{"compound": "intermetallic Li₂AgIn", "space_group": "F-43m, cubic", "method": "MACE-MPA-0 (machine-learned potential)", "enthalpy of formation [eV/atom]": -0.30}
{"compound": "sodium barium silicide (Na₂BaSi₄)", "space_group": "Ima2, orthorhombic", "method": "PBE", "enthalpy of formation [eV/atom]": -0.18}
{"compound": "strontium lead titanium oxide (SrPbTi₂O₆)", "space_group": "P4/mmm, tetragonal", "method": "r2SCAN", "enthalpy of formation [eV/atom]": -3.03}
{"compound": "intermetallic MnFePd₃Ni₃", "space_group": "P-4m2, tetragonal", "method": "PET-OMat-S (machine-learned potential)", "enthalpy of formation [eV/atom]": -0.10}
{"compound": "sodium titanium tungsten oxide (Na₂TiWO₆)", "space_group": "P4/mmm, tetragonal", "method": "r²SCAN+rVV10", "remark": "doubtful: it includes the strain energy of another functional's geometry", "enthalpy of formation [eV/atom]": -2.63}
{"compound": "titanium molybdenum nitride (TiMoN₂)", "space_group": "P-3m1, trigonal", "method": "r²SCAN+rVV10", "enthalpy of formation [eV/atom]": -1.21}
{"compound": "sphalerite (zinc(II) sulfide)", "method": "PBE", "enthalpy of formation [eV/atom]": -0.82, "measured": "formation enthalpy -206.1 kJ/mol"}
{"compound": "MgSiO3", "space_group": "C2/m", "method": "r2SCAN", "remark": "doubtful: it includes the strain energy of another functional's geometry", "enthalpy of formation [eV/atom]": -3.07, "measured": "MgSiO3 (enstatite, Pbca): formation enthalpy -1547.8 kJ/mol (298 K)"}
{"compound": "tin zinc oxide (SnZnO₂)", "space_group": "P4/nmm, tetragonal", "method": "PBE+D3(BJ)", "enthalpy of formation [eV/atom]": -1.21}
{"compound": "strontium zirconium niobium oxide (Sr₂ZrNbO₆)", "space_group": "P4/m, tetragonal", "method": "MACE-MPA-0 (machine-learned potential)", "enthalpy of formation [eV/atom]": -3.13}
{"compound": "Hg₅Se₄Te", "space_group": "I-4m2, tetragonal", "method": "r2SCAN", "remark": "doubtful: it includes the strain energy of another functional's geometry", "enthalpy of formation [eV/atom]": -0.22}
{"compound": "GeBi2SeTe3", "space_group": "Imm2", "method": "LDA", "enthalpy of formation [eV/atom]": -0.05}
{"compound": "niobium tungsten vanadium oxide (NbWV₂O₈)", "space_group": "Cmm2, orthorhombic", "system": "ferromagnetic", "method": "r2SCAN", "remark": "doubtful: it includes the strain energy of another functional's geometry", "enthalpy of formation [eV/atom]": -2.55}
{"compound": "B₂NSb", "space_group": "P-6m2, hexagonal", "method": "rev-vdW-DF2", "enthalpy of formation [eV/atom]": 1.55}
{"compound": "ScYSi₂O₇", "space_group": "C2, monoclinic", "method": "r2SCAN", "enthalpy of formation [eV/atom]": -3.48}
{"compound": "Al₄Sb₂AsP", "space_group": "P-42m, tetragonal", "method": "LDA", "remark": "doubtful: it includes the strain energy of another functional's geometry", "enthalpy of formation [eV/atom]": -0.28}